How well do first-principles methods describe C5H3BrO2 (P21/c)?

Volume
- calculated, r2SCAN+rVV10: 11.77 Å³/atom
- lab: 12.53 Å³/atom (173 K, diffraction)